Calculated properties

At the PBEsol level, BaBrI (space group F4̄3m) shows an average volume per atom of 42 Å^3/atom.

At the r2SCAN level, ZrCrN₂ (space group R3̄m) shows a density of states within about 0.2 eV of the Fermi energy of 0.191 states/eV per atom, a ⟨v_F⟩ of 7.097 10⁵ m/s, a spin polarisation of the electronic states near the Fermi level of -75.97 % and a largest local magnetic moment (spin contribution) of 2.381 μB.

At the RPBE level, a nanosheet of PdTa₂S₅Se (remark: doubtful) shows an E_vac − E_F of 5.3 eV.

According to HSE06@PBE, In₆P₅As (space group C222) (under biaxial strain of -1.6% in the (001) plane) has a computed minimum vertical band gap of 0.899 eV.

At the MS2 level, SrSnF₄ (space group R3̄m) shows an electron effective mass of 0.62 m₀.

According to WC, low cristobalite (silicon dioxide) has a heat of formation of -2.8 eV atom⁻¹. Experimentally, it has a formation enthalpy of -909 kJ/mol (α-cristobalite, 298 K).

At the PBE+U level, Li₂AgNiO₃ (space group Pm) shows a heat of formation of -1.2 eV atom⁻¹.

According to HSE06@PBE, Mg4H7F (space group Amm2) (-1% uniaxial strain along [010]) has a computed minimum vertical band gap of 5.934 eV.

At the PBEsol level, TaLiS₂ (space group P6₃/mmc) (remark: doubtful: the gap is so narrow that the bands may be crossed or inverted) shows a computed energy band gap of 0.1 eV.

According to LDA, B₂NP (space group P6̄m2) has a c44 of 9.64 GPa and a Poisson's ratio (Voigt–Reuss–Hill average) of 0.278.

According to RPBE, a nanosheet of ordered W₀.₅Mo₀.₅Te₂ (in-plane ε_xx = ε_yy = +0.8%) (remark: doubtful: the k-points may have missed a band edge, or a crossing of bands) has an ionisation energy of 4.8 eV.

According to PBEsol, Ga₂Al₅As₅Sb₂ (space group R3m) (remark: doubtful: the gap is so narrow that the bands may be inverted) has an electron effective mass of 0.35 m₀.

At the PBE level, SnWO₅ (space group Pm) shows an average volume per atom of 14 Å^3/atom.

At the LDA level, CsO₃Cl (space group Pmn2₁) (under biaxial strain of +1.5% in the (100) plane) shows an electron effective mass of 1.30 m₀.

According to PET-OMAD-S (machine-learned potential), CdZn2S3 (space group P3m1) has a shear modulus (VRH average) of 26.55 GPa, an isotropic Young's modulus in the Voigt–Reuss–Hill (VRH) scheme of 70.57 GPa, a c11 of 107.8 GPa, a c12 of 48.23 GPa, a c13 of 44.52 GPa and a c33 of 129.8 GPa.

According to r2SCAN, TlO4F (space group F-43m) has a heat of formation of 1.3 eV atom⁻¹.

At the SCAN level, ordered Sc₀.₇₅Al₀.₂₅N (space group Pm) shows a computed minimum vertical band gap of 2.055 eV.

According to r2SCAN+rVV10, IrAl2 (space group I4/mmm) has a heat of formation of -0.8 eV atom⁻¹.

According to vdW-DF-cx, Zr2Ti2NbN5 (space group Immm) (+3% biaxial strain in the (100) plane) has a density of states within about 0.2 eV of the Fermi energy of 0.388 states/eV per atom, a ΔE vs. the undeformed cell of 30.74 meV per atom and a ⟨σ_∥⟩ (tension positive) of 15.01 GPa.

According to PBE, titanium orthosilicate (space group P3̄m1) (at p = 4 GPa) has a computed minimum vertical band gap of 3.343 eV.

According to PBE, a nanosheet of aluminum thiophosphate (lattice parameters set to CrPS₄ values) has an electron affinity of 4.0 eV.

According to PET-OMat-S (machine-learned potential), IrCu (space group Cmmm) has a lowest zone-centre optic mode frequency (negative when imaginary) of -68.64 cm-1.

According to HSE06@PBE, yttrium oxyiodide (space group P4/nmm) (lattice parameters set to LaOI values) has a computed minimum vertical band gap of 4.430 eV.

According to r2SCAN, grattarolaite (Fe₃PO₇) (remark: not the ground state) has a largest local magnetic moment (spin contribution) of 3.857 μB. In experiments on Fe3PO7 (R3m), the ordered moment is 4.3 μB (rhombohedral, non-centrosymmetric, powder, for Fe).

At the PBEsol level, SrCu2O3 (space group Cmmm) shows a lowest zone-centre optic mode frequency (negative when imaginary) of 104.1 cm-1.

According to rev-vdW-DF2, NiSnBr₆ (space group R3) has a heat of formation of -0.8 eV atom⁻¹.

At the PBE level, LiBiTi₂O₆ (space group Pmm2) (-1.2% [100] uniaxial strain) shows a ΔE vs. the undeformed cell of 0.551 meV per atom and an applied uniaxial stress (σ > 0 for tension) of -1.123 GPa.

At the MACE-MPA-0 (machine-learned potential) level, zinc silicon nitride (space group R3̄m) shows a lowest zone-centre optic mode frequency (negative when imaginary) of -94.14 cm-1.

According to PBEsol, Ga₃PAs₂ (space group Cmc2₁) (lattice parameters set to Al₃PAs₂ values) has a hole effective mass (harmonic mean over directions) of 0.137 m₀.

At the r2SCAN level, TiNbN₂ (space group P6̄m2) shows a density of states within about 0.2 eV of the Fermi energy of 0.466 states/eV per atom and a ⟨v_F⟩ of 3.602 10⁵ m/s.

At the PBEsol level, KY₂CuS₄ (space group Cmcm) (under biaxial strain of -0.5% in the (001) plane) shows a hole effective mass (harmonic mean over directions) of 0.639 m₀, a ΔE vs. the undeformed cell of 0.414 meV per atom and a ⟨σ_∥⟩ (tension positive) of -0.608 GPa.

According to PBE, ZnTiCS (space group R3m) has a heat of formation of -0.2 eV atom⁻¹.